DFT results

Within DFT-PBEsol, LiInSe2 in Pna21 (-1% biaxial strain in the (010) plane) (remark: without LO-TO splitting) is found to have a highest optical phonon frequency at Γ of 358 cm⁻¹.
CuZnAlBi2 in Pmmm was studied in PBE+D3(BJ) (remark: without LO-TO splitting), where its highest optical phonon frequency at Γ equals 241 cm⁻¹.
Within DFT (r2SCAN), PtS in P42/mmc ((001) plane strained biaxially by +0.75%) (remark: without LO-TO splitting) is found to have a highest optical phonon frequency at Γ of 472 cm⁻¹.
CdS in P63mc (using the CdSe cell parameters) was studied in PET-MAD-S 1.6 (machine-learned potential) (remark: without LO-TO splitting), where its highest optical phonon frequency at Γ equals 245 cm⁻¹. As measured, CdS (F-43m) has a highest zone-centre phonon of 246 cm⁻¹ (film, 4.1 nm, 100 K, in situ resonant Raman).
InBN2 in P3m1 was studied in PET-OMat-S (machine-learned potential) (remark: without LO-TO splitting), where its highest optical phonon frequency at Γ equals 1128 cm⁻¹.
anduoite (RuAs2) (+1.5% uniaxial strain parallel to [010]) was studied in WC (remark: without LO-TO splitting), where its highest optical phonon frequency at Γ equals 292 cm⁻¹.
Within PET-OMat-S (machine-learned potential), Fe2CoNi in P4/mmm (remark: without LO-TO splitting) is found to have a highest optical phonon frequency at Γ of 264 cm⁻¹.
Within MACE-MPA-0 (machine-learned potential), AgLi7O4 in P2/m (remark: without LO-TO splitting) is found to have a highest optical phonon frequency at Γ of 750 cm⁻¹.
orthorhombic CaCl2 in Pnnm was studied in DFT-PBEsol (remark: without LO-TO splitting), where its highest optical phonon frequency at Γ equals 246 cm⁻¹.
Within MACE-MPA-0 (machine-learned potential), CdHgSSe in P3m1 (+1.6% uniaxial strain parallel to [0001]) (remark: without LO-TO splitting) is found to have a highest optical phonon frequency at Γ of 232 cm⁻¹.
ScAl3O6 in R3 was studied in SevenNet-0 (machine-learned potential) (remark: without LO-TO splitting), where its highest optical phonon frequency at Γ equals 696 cm⁻¹.
Within DFT-PBEsol, 9R Li (+1% uniaxial strain parallel to [0001]) (remark: without LO-TO splitting) is found to have a highest optical phonon frequency at Γ of 275 cm⁻¹.
Within PBEsol+D3(BJ), Bi2O2Se in I4/mmm (remark: without LO-TO splitting) is found to have a highest optical phonon frequency at Γ of 464 cm⁻¹.
Te-I was studied in DFT (LDA) (remark: without LO-TO splitting), where its highest optical phonon frequency at Γ equals 125 cm⁻¹. Measurements on Te (P3121) find a highest zone-centre phonon of 142 cm⁻¹ (crystalline tellurium, Raman scattering).
TaRe in Cmmm (+1% uniaxial strain parallel to [010]) was studied in DFT (LDA) (remark: without LO-TO splitting), where its highest optical phonon frequency at Γ equals 210 cm⁻¹.
ZrBeSi in P63/mmc ((10-10) plane strained biaxially by -0.75%) was studied in CHGNet 0.3.0 (machine-learned potential) (remark: without LO-TO splitting), where its highest optical phonon frequency at Γ equals 492 cm⁻¹.